- CsSrH₂F in #123, +1% isotropic strain within the (001) plane: CHGNet 0.3.0 (machine-learned potential) volume 23.6 Å³ per atom
- Ru3Zn2Si in P2/m: r²SCAN volume 13.0 Å³ per atom
- GeSiC₂ in #115, at p = 4 GPa: GGA-PBEsol volume 10.9 Å³ per atom
- InAlB₂P₄ in #25: GAM volume 16.7 Å³ per atom
- MoCuNi2 in I4/mmm: rev-vdW-DF2 volume 12.0 Å³ per atom
- Ba₂Ni₃ in #164: OFR2 volume 27.0 Å³ per atom
- Bi₂O₂Se in #139: GGA-PBEsol volume 18.2 Å³ per atom [measured: volume = 18.49 Å³/atom (diffraction)]
- LuMnNiGe2 in I-4m2: SevenNet-0 (machine-learned potential) volume 16.1 Å³ per atom
- Zn₃V₂O₈ in #2: HISS volume 12.4 Å³ per atom
- ZnY4Se7 in Cm: r²SCAN volume 24.8 Å³ per atom
- InGa4P4Sb in R3m: GFN1-xTB (tight binding) volume 24.1 Å³ per atom
- CaTi₂Ir₃ in #123: HSE volume 16.5 Å³ per atom
- SrPt₂Cd₃ in #191: BEEF-vdW volume 23.4 Å³ per atom
- Li₂MgSnSe₄ in #82: GGA-PBEsol volume 25.4 Å³ per atom
- InAl₅P₃N₃ in #156: r²SCAN volume 16.0 Å³ per atom
- Ti₃TaAl₂C₂ in #156: r²SCAN volume 13.9 Å³ per atom
- MnTe in #136: HSE (remark: not the ground state) volume 34.6 Å³ per atom [measured: MnTe (P63/mmc): volume = 25.25 Å³/atom (diffraction)]
- CsLi₂CeCl₆ in #148: MACE-MPA-0 (machine-learned potential) volume 34.3 Å³ per atom
- ScIrCo4 in F-43m: HSE volume 13.1 Å³ per atom
- Pb₅S₃Te₂ in #12: AM05 volume 28.8 Å³ per atom
- ScSn2TaO6 in Amm2: GGA-PBEsol volume 13.6 Å³ per atom
- Ca2Pt3Ag in R-3m: PET-OMAD-S (machine-learned potential) volume 18.8 Å³ per atom
- YZn₂Al₂ in #139: r²SCAN volume 18.1 Å³ per atom
- Hf₃SiO₈ in #121: CHGNet 0.3.0 (machine-learned potential) volume 10.7 Å³ per atom
- Ta2NbWRu2 in Cmmm, -1.5% uniaxial strain along [001]: GGA-PBEsol volume 15.7 Å³ per atom
- Hg₂Cl₃I in #25: PET-OMAD-S+D3(BJ) (machine-learned potential) volume 27.4 Å³ per atom
- Ag₃VTe₄ in #215, -1% isotropic strain within the (110) plane: GGA-PBEsol volume 30.6 Å³ per atom
- LiAgS in #31: GGA-PBEsol volume 17.2 Å³ per atom
- KSrBi in P4/nmm: SG4 volume 45.1 Å³ per atom
- CrB-type CaSi: GGA-PBEsol volume 23.1 Å³ per atom [measured: volume = 24.22 Å³/atom (diffraction)]
- Ba₄Pt in #10: HSE volume 55.6 Å³ per atom
- NaAgLi₂ZrO₄ in #8: MACE-MPA-0 (machine-learned potential) volume 12.8 Å³ per atom